Task: estimate the DFT (LDA) result for C2 Ni1 Sc1 (P4/nmm, no. 129).
Answer: average DOS within approximately ±0.2 eV of the Fermi level 0.427 states/eV per atom

Q: What does DFT (r2SCAN) give for a (100)-oriented Al3 As3 Ga2 Sb2 surface (Imm2, no. 44) (8.3 Å thick film)?
A: The ionization potential (IP) is 5.00 eV.

Task: estimate the optB88-vdW result for a neutral Sn vacancy in YAl4Sn (F-43m) (48-atom cell).
Answer: average DOS within approximately ±0.4 eV of the Fermi level 0.608 states/eV per atom

Task: estimate the revM06 result for Cd4 Pb1 S8 Sn3 (Pmm2, no. 25) (remark: doubtful: it includes the strain energy of another functional's geometry).
Answer: mixing enthalpy with respect to Pmm2 Pb₅Sn₃S₈ and Pmm2 Cd₅Sn₃S₈ -5.440 meV per atom

Task: estimate the DFT (r2SCAN) result for a Ga-for-Zn substitution (site 5 of 7) in Cd1 Te8 Zn7 (P3m1, no. 156) (on 1 of 21 sublattice sites).
Answer: lattice constant a 4.359 angstrom, lattice parameter c 28.79 angstrom, ⟨dNN⟩ (dopant site, 4-fold coordination) 2.796 angstrom and change in cell volume per atom 0.812 %

Q: What does MACE-MPA-0 (machine-learned potential) give for Cr4AlTe8 (F-43m) (remark: without LO-TO splitting)?
A: The highest Γ-point phonon frequency is 264 1/cm.

Q: What does hybrid DFT (HSE06) give for Ag2 Ga2 S1 Se3 (C2, no. 5)?
A: The calculated E_gap is 1.59 eV.

Q: What does r2SCAN+rVV10 give for Co1 Pd3 Se6 (R3̄, no. 148)?
A: The average DOS within approximately ±0.4 eV of the Fermi level is 0.486 states/eV per atom.

Q: What does HSE12s give for Ga1 Mn1 Pd14 (P4/mmm, no. 123)?
A: The average DOS within approximately ±0.4 eV of the Fermi level is 0.419 states/eV per atom, the spin polarization near EF is -45.57 % and the largest on-site spin moment is 4.543 μ_B.

Task: estimate the optB86b-vdW result for the neutral Ar interstitial in Ge1 Si1 Ti2 Zr2 (P4mm, no. 99) (calculated in a cell of 24 atoms).
Answer: average DOS within approximately ±0.4 eV of the Fermi level 0.722 states/eV per atom

Q: What does DFT (PBEsol) give for a Pt-for-Cu substitution in Cu4 Hf1 Mg1 (F4̄3m, no. 216) (on 1 of 16 sublattice sites)?
A: The substitution energy E_sub is -1.32 eV.

Task: estimate the DFT (r2SCAN) result for Mo3 Ti5 (Pmm2, no. 25).
Answer: average volume per atom 16.4 Å³/atom

Q: What does DFT (r2SCAN) give for the neutral N self-interstitial in Mo5 N4 Ti2 V1 (Pmm2, no. 25) (calculated in a cell of 24 atoms)?
A: The average DOS within approximately ±0.4 eV of the Fermi level is 0.508 states/eV per atom.

Task: estimate the hybrid DFT (HSE06) result for As1 F6 K1 (R3̄m, no. 166).
Answer: average volume per atom 15.0 Å³/atom
When it is measured, the volume is 14.11 Å³/atom (diffraction).

Task: estimate the DFT (LDA) result for the (111) surface of Y3Al (Pm-3m) (10.9 Å film) (remark: doubtful: it includes the strain energy of another functional's geometry).
Answer: γ_surf 1.18 J/m^2

Task: estimate the hybrid DFT (HSE06) result for a (110)-oriented Fe4 Hf5 Zn1 surface (P4/mmm, no. 123) (4.4 Å thick film) (remark: doubtful: it includes the strain energy of another functional's geometry).
Answer: γ_surf 2.46 J/m^2

Q: What does HSE12 give for B1 Nb2 Ru6 (Fm3̄m, no. 225)?
A: The calculated E_gap is 0.00 eV.

Q: What does DFT (PBEsol) give for As3 P2 Sb1 Y6 (Cm, no. 8)?
A: The ΔEf is -1.54 eV per atom.

Q: What does DFT (r2SCAN) give for Fe2 Ni7 Pt2 (C2/m, no. 12)?
A: The D_calc is 11.70 g cm⁻³, the mean nearest-neighbor separation is 2.469 angstrom, the lattice constant a is 8.091 angstrom, the lattice parameter b is 3.623 angstrom, the lattice parameter c is 9.154 angstrom and the cell angle beta (conventional cell) is 105.0 °.

Q: What does MACE-MPA-0 (machine-learned potential) give for Hf3ZrO8 (P-42m) (remark: doubtful: this method may have relaxed the cell to another structure than the given one)?
A: The ΔEf is -3.64 eV per atom.

Task: estimate the DFT (PBEsol) result for Ni3 Sb1 (I4/mmm, no. 139).
Answer: C33 274.8 GPa, C44 88.42 GPa, Poisson's ratio (Voigt–Reuss–Hill average) 0.315, longitudinal wave speed cL in a polycrystal 5.484 km s⁻¹, isotropic aggregate VS 2.848 km s⁻¹ and ΘD (elastic) 409.4 K

Task: estimate the DFT (r2SCAN) result for a neutral Ta vacancy (14-fold site) in Ir1 Ta7 (Pm3̄, no. 200) (calculated in a cell of 32 atoms).
Answer: mean radial displacement of the defect's first coordination shell (positive outward) -0.008 angstrom and maximum host-atom displacement 0.310 angstrom

Task: estimate the r2SCAN+SOC result for a (001)-oriented Ir1 Zr1 surface (Cmcm, no. 63) (6.5 Å thick film).
Answer: work function φ 4.25 eV

Q: What does N12-SX give for a (112̄0)-oriented Cd3 Hg2 Se1 Te4 surface (R3m, no. 160) (4.5 Å thick film)?
A: The E_vac − E_CBM is 3.14 eV.

Task: estimate the DFT (PBEsol) result for a (100)-oriented Cd5 O1 S4 surface (I4̄m2, no. 119) (8.1 Å thick film) (remark: doubtful: the cells may differ in a second way, such as a distortion that only some of them made, so their differences needn't come from the stated change).
Answer: E_vac − E_CBM 4.64 eV

Q: What does optB88-vdW give for a Sb-for-Ta substitution in Ba3 O12 Ta4 (Im3̄m, no. 229) (on 1 of 8 sublattice sites)?
A: The average DOS within approximately ±0.4 eV of the Fermi level is 0.096 states/eV per atom.

Task: estimate the DFT (r2SCAN) result for Al1 B1 Nb4 (P4/mcc, no. 124).
Answer: average DOS within approximately ±0.4 eV of the Fermi level 0.536 states/eV per atom

Task: estimate the vdW-DF result for Cl6 In1 K1 Ti1 Tl1 (R3, no. 146).
Answer: calculated E_gap 0.00 eV

Task: estimate the DFT (PBEsol) result for In2 O7 Sn2 (C2/m, no. 12).
Answer: me* 0.20 m₀

Q: What does TPSS give for a (110)-oriented B6 Sr1 surface (Pm3̄m, no. 221) (5.9 Å thick film) (remark: doubtful: it includes the strain energy of another functional's geometry)?
A: The γ_surf is 2.79 J/m^2.

Task: estimate the hybrid DFT (HSE06) result for La3Bi7 (Cmmm) (remark: doubtful: it includes the strain energy of another functional's geometry).
Answer: ΔEf -0.73 eV per atom

Task: estimate the r2SCAN+D3(BJ) result for N4 Ti2 Zr1 (Cmcm, no. 63).
Answer: average DOS within approximately ±0.4 eV of the Fermi level 0.074 states/eV per atom